Simulation summary

Calculations on RuPtPdCu (F-43m) with MACE-MPA-0 (machine-learned potential) yield an E_form of 0.2 eV/atom.
Calculations on Cd4HgS4Te (Cm) (+1.6% biaxial strain in the (001) plane, other dimensions held) with r2SCAN yield an average in-plane normal stress (+ tensile, − compressive) of 1.838 GPa.
With PBEsol+SOC, we obtain for Pt2NiSn (P4/mmm) a density of states within about 0.2 eV of the Fermi energy of 0.427 states/eV per atom.
With HSE06, we obtain for YLa2O4Cl (P4/mmm) an electron effective mass of 0.59 m_e.
Calculations on InAl₃Sb₂As₂ (R3m) ((0001)-plane biaxial strain: -2.25%) with mBEEF yield a strain-induced change in total energy of 11.78 meV atom⁻¹ and an average in-plane normal stress (+ tensile, − compressive) of -3.097 GPa.
Calculations on ZrNbHg6 (Amm2) with r2SCAN yield an E_form of 0.1 eV/atom.
With r2SCAN+rVV10, we obtain for C₈H₁₈N₄O₆ (P2₁/c) an atomic volume of 8 Å^3/atom. Measurements on C8H18N4O6 (P21/c) find a volume of 9.10 Å³/atom (300 K, diffraction).
With r2SCAN, we obtain for Mo₄IrRhAl₆ (P-3m1) an E_form of -0.5 eV/atom.
Calculations on CrIn (P4/nmm) with MACE-MPA-0 (machine-learned potential) (remark: not the ground state) yield a stiffness matrix element C11 of 120.9 GPa, a stiffness matrix element C12 of 34.25 GPa, a stiffness matrix element C13 of 32.26 GPa, a stiffness matrix element C33 of 63.59 GPa and a stiffness matrix element C44 of -67.71 GPa.
Calculations on BeMg2SSe2 (Imm2) with PBEsol yield a bulk elastic modulus of 60 GPa.
Calculations on C₃H₅N₃O₈ (Cmc2₁) (P = 4 GPa) with r2SCAN+D3(BJ) yield a theoretical E_gap of 4.0 eV.
With r2SCAN, we obtain for Ti₃TaCoAl₅ (P4mm) an E_form of -0.4 eV/atom.
With r2SCAN, we obtain for MgPdAu6 (I4/mmm) (-0.8% biaxial strain in the (001) plane) an atomic volume of 17 Å^3/atom.
Calculations on NiAs-type beryllium telluride (P6₃/mmc) (P = 20 GPa) with r2SCAN yield a volume strain εV of -17.73 %.
Calculations on MgRuAl (Amm2) with PET-MAD-S 1.6 (machine-learned potential) yield a lowest zone-center optical phonon frequency (negative if imaginary) of 77.38 cm⁻¹.
With PBE0+SOC, we obtain for C₈H₇AsO₂ (P2₁) a theoretical min. direct gap of 4.358 eV.